CsGaHf2O6 (Immm)
functional: r²SCANh
remark: without LO-TO splitting
maximum zone-center phonon frequency (no LO-TO splitting): 721 cm^-1

yttrium titanium tantalate (P-3)
functional: r²SCANh
remark: without LO-TO splitting
maximum zone-center phonon frequency (no LO-TO splitting): 776 cm^-1

β′-MoO3 (P21/c)
functional: DFT-r2SCAN
remark: without LO-TO splitting
maximum zone-center phonon frequency (no LO-TO splitting): 1028 cm^-1
expt.: MoO3 (Pnma): highest zone-centre phonon 996 cm⁻¹ (298 K, b_u Mo-O stretch, infrared)

FeNbO4 (P21/c)
functional: r²SCAN+U
remark: without LO-TO splitting
maximum zone-center phonon frequency (no LO-TO splitting): 839 cm^-1
expt.: FeNbO4 (monoclinic, ordered wolframite type, P2/c): highest zone-centre phonon 818 cm⁻¹ (powder, Raman)

cubic barium zirconate
functional: DFT-PBEsol
remark: without LO-TO splitting
maximum zone-center phonon frequency (no LO-TO splitting): 502 cm^-1
expt.: highest zone-centre phonon 516 cm⁻¹ (cubic perovskite, single crystal, infrared reflectivity with Kramers-Kronig analysis)

NaGaTe2 (Cmc21)
functional: DFT-r2SCAN
remark: without LO-TO splitting
maximum zone-center phonon frequency (no LO-TO splitting): 231 cm^-1

ordered Sc0.125Al0.875N (Cm)
functional: DFT-HSE06
remark: without LO-TO splitting
maximum zone-center phonon frequency (no LO-TO splitting): 773 cm^-1

alpha-Hg2MoO4 (C2/c)
functional: r²SCAN+rVV10
remark: without LO-TO splitting
maximum zone-center phonon frequency (no LO-TO splitting): 891 cm^-1

FeO16SbTi6 (C2/m)
functional: r²SCAN+U
remark: without LO-TO splitting
maximum zone-center phonon frequency (no LO-TO splitting): 805 cm^-1

Ga2LiPS2 (Cmc21)
functional: r²SCANh
remark: without LO-TO splitting
maximum zone-center phonon frequency (no LO-TO splitting): 411 cm^-1

Cs3PO4 (Pnma)
functional: DFT-r2SCAN
remark: without LO-TO splitting
maximum zone-center phonon frequency (no LO-TO splitting): 1013 cm^-1

sodium tantalate (R-3c)
functional: r²SCANh
remark: without LO-TO splitting
maximum zone-center phonon frequency (no LO-TO splitting): 971 cm^-1